First-principles data

Experiment gives LuFe2 (Fd-3m) an ordered moment of 1.7 μB (for Fe, by neutron diffraction) and a saturation moment per atom of 0.99 μB (C15).
Q: What does r²SCAN give for C15 LuFe$_2$ (#227)?
A: The site magnetic moment (max.) is 2.51 μ_B, the μ$_{0M}$ is 0.92 T, the Fermi-level spin polarization magnitude is 74 % and the ferromagnetic stabilization energy relative to the lowest competing magnetic order is 82 meV per magnetic atom.

Task: estimate the r²SCAN result for orthorhombic Bi$_3$FeO$_7$ (#74).
Answer: site magnetic moment (max.) 3.64 μ_B, μ$_{0M}$ 0.00 T, Fermi-level spin polarization magnitude 0.00 % and ferromagnetic stabilization energy relative to the lowest competing magnetic order -49.1 meV per magnetic atom

When VFe (Pm-3m) is measured, the ordered moment is 0.91 μB (for Fe, ordered alloy, average Fe moment) and the net moment is 0.41 μB/atom (roughly).
Q: What does r²SCAN give for VFe (Pm-3m)?
A: The site magnetic moment (max.) is 2.47 μ_B, the μ$_{0M}$ is 0.38 T and the Fermi-level spin polarization magnitude is 34 %.

Q: What does r²SCAN+U give for monoclinic MnAsO$_4$·H$_2$O (#15)?
A: The site magnetic moment (max.) is 3.34 μ_B, the μ$_{0M}$ is 0.00 T and the ferromagnetic stabilization energy relative to the lowest competing magnetic order is -6 meV per magnetic atom.

Q: What does r²SCAN give for tetragonal barium ferrate(VI) (BaFeO$_4$) (#88)?
A: The site magnetic moment (max.) is 1.28 μ_B, the μ$_{0M}$ is 0.00 T and the ferromagnetic stabilization energy relative to the lowest competing magnetic order is -7 meV per magnetic atom.

Task: estimate the r²SCAN result for tetragonal SrRuO$_4$ (#88).
Answer: site magnetic moment (max.) 0.80 μ_B, μ$_{0M}$ 0.00 T and ferromagnetic stabilization energy relative to the lowest competing magnetic order -7 meV per magnetic atom

Q: What does r²SCAN give for monoclinic Rb$_2$Mn$_3$O$_4$ (#15)?
A: The site magnetic moment (max.) is 3.83 μ_B, the μ$_{0M}$ is 0.00 T and the ferromagnetic stabilization energy relative to the lowest competing magnetic order is -201 meV per magnetic atom.

Q: What does r²SCAN give for monoclinic Cr$_2$VTe$_4$ (#12)?
A: The site magnetic moment (max.) is 3.32 μ_B, the μ$_{0M}$ is 0.60 T, the Fermi-level spin polarization magnitude is 98 % and the ferromagnetic stabilization energy relative to the lowest competing magnetic order is 14 meV per magnetic atom.